First-principles data

Task: estimate the DFT-HSE06 result for monoclinic In₆S₇ [P2₁/m].
Answer: computed minimum direct band gap 0.827 eV
Experiment gives it a band gap of 0.93 eV (optical band-edge spectroscopy).